Calculated properties

According to DFT (r2SCAN), Rb2Li2HfSe4 (C222) has a hole mass (harmonic mean over directions) of 0.992 m_e and a highest zone-centre vibration of the computed cell of 409.1 cm⁻¹.

At the hybrid DFT (HSE06) level, CdZn3O4 (R3m) (at 3 gigapascals) shows a lattice constant a of 3.285 Å, a lattice constant c of 32.51 Å, a density of 6.108 g/cm³, a mean distance to the nearest neighbour of 1.979 Å and a mean distance from the O site to its 4 nearest neighbours of 2.022 Å.

According to SevenNet-0 (machine-learned potential), PdRuF6 (R-3) (+1% biaxial strain in (0001), no Poisson relaxation) has an energy relative to the unstrained cell of 0.192 meV/atom and a mean in-plane stress, positive in tension of 0.212 GPa.

At the EAM (force field) level, omega-Nb (P6/mmm) shows a lowest optical phonon at the zone centre (negative if imaginary) of -189.0 cm⁻¹.

According to HSE12s, TaW3Mo4 (Pmmm) has a volume of 16 Å³/atom.

According to r2SCAN+D3(BJ)-ATM, Sc2ZnGeO6 (R3) (shear strain of +5.4% between the [11-20] and [1-100] directions) has a calculated smallest direct gap of 4.090 eV.

At the MACE-MPA-0 (machine-learned potential) level, Ba3PbZr2O9 (P-3m1) shows a volume of 16 Å³/atom.

According to DFT (PBEsol), Sr2Al3Ge (R-3m) has a density of states within about 0.2 eV of the Fermi level of 0.435 states/eV per atom, a shear modulus (Hill average) of 40.18 GPa, a Young's modulus (Hill average) of 96.19 GPa, an elastic constant C11 of 109.3 GPa, an elastic constant C12 of 26.59 GPa and an elastic constant C13 of 28.51 GPa.

At the DFT (PBEsol) level, hcp Fe shows a volume of 10 Å³/atom. Measurements on Fe (Im-3m) find a volume of 11.84 Å³/atom (diffraction).

According to vdW-DF-C09, Sr2Cu (Pnnm) has a formation energy of 0.1 eV/atom.

According to hybrid DFT (HSE06), AlN (F-43m) (-1% strain applied along the [110] axis) has a calculated band gap of 4.5 eV. Experiment gives unstrained AlN (zincblende, F-43m) a band gap of 5.4 eV (298 K).

According to HSE12s, LaMo2Sn2C (P4/mmm) has an elastic constant C33 of 226.7 GPa, an elastic constant C44 of 79.98 GPa, a Poisson's ratio (Hill average) of 0.247, a longitudinal speed of sound in a polycrystal of 5.701 km/s, a transverse speed of sound in a polycrystal of 3.306 km/s and an elastic Debye temperature of 408.7 K.

At the PET-MAD-S 1.6 (machine-learned potential) level, Sr4Te3 (R-3m) (+1% strain applied along the [11-20] axis) (remark: without LO-TO splitting) shows a highest zone-center phonon of 162 cm-1.

According to r2SCAN+SOC, Cu3Au-type Pt3Sn (-1% equibiaxial strain in (001)) has a density of states within about 0.2 eV of the Fermi level of 0.320 states/eV per atom, a mean Fermi velocity of 2.683 10⁵ m/s, an energy relative to the unstrained cell of 2.523 meV/atom and a mean in-plane stress, positive in tension of -2.555 GPa.

At the DFT (PBEsol) level, CdZnSSe (P3m1) (remark: doubtful) shows a mean electronic relative permittivity of 6.800 and a long-wavelength refractive index (mean over directions) of 2.608.

According to hybrid DFT (HSE06), Y4O (Pm-3m) has a lowest optical phonon at the zone centre (negative if imaginary) of 136.6 cm⁻¹.